Ta3AuZn2 (P4/mmm) / PET-OMat-S (machine-learned potential) / frequency of the lowest Γ-point optical mode (negative values denote imaginary frequencies) 67.84 1/cm
CaYC4 (Cmmm), +3% uniaxial deformation along [001], cell otherwise fixed / PET-MAD-S 1.6 (machine-learned potential) / frequency of the lowest Γ-point optical mode (negative values denote imaginary frequencies) 98.90 1/cm
ordered In0.8Ga0.2As0.8Sb0.2 (I-4m2), biaxially strained by +0.75% in the (001) plane / GGA-PBEsol / frequency of the lowest Γ-point optical mode (negative values denote imaginary frequencies) 34.38 1/cm
Li2NaZnF6 (Fm-3m) / GGA-PBEsol / frequency of the lowest Γ-point optical mode (negative values denote imaginary frequencies) -227.7 1/cm
wurtzite CdSe, biaxially strained by +1% in the (10-10) plane / r²SCAN / frequency of the lowest Γ-point optical mode (negative values denote imaginary frequencies) 34.62 1/cm / lattice thermal conductivity at room temperature, averaged over x, y and z 8.028 W/(m·K) / κph(300 K) perpendicular to the c axis 7.863 W/(m·K) / lattice contribution to the c-axis thermal conductivity at room temperature 8.358 W/(m·K) / κl,avg (300 K, no isotope scattering) 8.202 W/(m·K); vs observed: unstrained CdSe (P63mc): thermal conductivity = 7.498 W/(m K) (295 K, photopyroelectric diffusivity and effusivity); unstrained CdSe (hexagonal, P63mc): thermal conductivity = 6.9 W/(m K) (single crystal, along c); unstrained CdSe (hexagonal, point group 6mm, P63mc): thermal conductivity = 6.2 W/(m K) (single crystal, in the basal plane, 293 K)
TaNbCuAl3 (R3m), under uniaxial strain of -2% in the [1-100] direction / r²SCAN / frequency of the lowest Γ-point optical mode (negative values denote imaginary frequencies) 129.2 1/cm
CdCuOS (P4/nmm), biaxially strained by +0.75% in the (100) plane / SevenNet-0 (machine-learned potential) / frequency of the lowest Γ-point optical mode (negative values denote imaginary frequencies) 37.37 1/cm
AgIn3P2Se2 (P-4m2) / PET-OMAD-S (machine-learned potential) / frequency of the lowest Γ-point optical mode (negative values denote imaginary frequencies) 40.16 1/cm / lattice thermal conductivity at room temperature, averaged over x, y and z 2.813 W/(m·K) / κph(300 K) perpendicular to the c axis 3.304 W/(m·K) / lattice contribution to the c-axis thermal conductivity at room temperature 1.830 W/(m·K) / κl,avg (300 K, no isotope scattering) 2.826 W/(m·K)
ordered In0.25Ga0.75P0.5As0.5 (P3m1), pressurized to 4 GPa / r²SCAN / frequency of the lowest Γ-point optical mode (negative values denote imaginary frequencies) 45.73 1/cm
ordered Si0.5Ge0.125Sn0.375 (Pmm2) / r²SCAN / frequency of the lowest Γ-point optical mode (negative values denote imaginary frequencies) 68.89 1/cm
Hf3Rh (Fm-3m), same cell size and shape as Nb3Rh / GGA-PBEsol / frequency of the lowest Γ-point optical mode (negative values denote imaginary frequencies) 146.8 1/cm / dimensionless electron–phonon coupling λel-ph 0.742 / electron mean free path at room temperature 3.246 nm
ordered Cs0.6Li0.4I (Imm2) / r²SCAN / frequency of the lowest Γ-point optical mode (negative values denote imaginary frequencies) 25.70 1/cm / average electronic part of the relative permittivity 3.076 / direction-averaged n(0) 1.754
Ba2Y2LiAg3 (I4mm), -0.5% uniaxial strain along [001] / MACE-MPA-0 (machine-learned potential) / frequency of the lowest Γ-point optical mode (negative values denote imaginary frequencies) 39.69 1/cm
NbRh (P2/m) / GGA-PBEsol / frequency of the lowest Γ-point optical mode (negative values denote imaginary frequencies) 82.88 1/cm
GaBP2 (P-4m2) / HSE06 / frequency of the lowest Γ-point optical mode (negative values denote imaginary frequencies) 180.2 1/cm
Sn3Ge8Si (P3m1), +4.5% shear strain between [11-20] and [0001] / PET-MAD-S 1.6 (machine-learned potential) / frequency of the lowest Γ-point optical mode (negative values denote imaginary frequencies) 33.29 1/cm
BaZnGa (P4/nmm) / MACE-MPA-0 (machine-learned potential) / frequency of the lowest Γ-point optical mode (negative values denote imaginary frequencies) 48.76 1/cm
ceria (CeO2) (Fm-3m), +1.5% biaxial strain in the (111) plane / optPBE-vdW / frequency of the lowest Γ-point optical mode (negative values denote imaginary frequencies) 246.2 1/cm
BeHg4S3Te2 (R3m) / GGA-PBEsol / frequency of the lowest Γ-point optical mode (negative values denote imaginary frequencies) 18.83 1/cm
Cs2LiInCl6 (P-3m1), +1.5% uniaxial strain along [1-100], other dimensions held / PET-OMat-S (machine-learned potential) / frequency of the lowest Γ-point optical mode (negative values denote imaginary frequencies) 26.35 1/cm
Cs2SrSnCl6 (Fm-3m) / PET-MAD-S 1.6 (machine-learned potential) / frequency of the lowest Γ-point optical mode (negative values denote imaginary frequencies) -69.55 1/cm
Ca2IrZn6 (P-3m1) / GGA-PBEsol / frequency of the lowest Γ-point optical mode (negative values denote imaginary frequencies) 89.76 1/cm / phonon-induced electrical resistivity parallel to the basal plane at room temperature 20.24 μΩ·cm / c-axis resistivity due to electron-phonon scattering at room temperature 17.20 μΩ·cm / dimensionless electron–phonon coupling λel-ph 0.357 / electron mean free path at room temperature 8.556 nm
Rh6SnSb (Fm-3m) / GGA-PBEsol / frequency of the lowest Γ-point optical mode (negative values denote imaginary frequencies) 78.76 1/cm / dimensionless electron–phonon coupling λel-ph 0.382 / electron mean free path at room temperature 4.460 nm
tetragonal GeO2, +1.8% shear deformation between [001] and [100] / GGA-PBEsol / frequency of the lowest Γ-point optical mode (negative values denote imaginary frequencies) 148.2 1/cm / average electronic part of the relative permittivity 4.467 / direction-averaged n(0) 2.114; vs observed: unstrained GeO2 (P42/mnm): electronic permittivity = 4.1 (in the basal plane); unstrained GeO2 (tetragonal, rutile, P42/mnm): refractive index = 2.05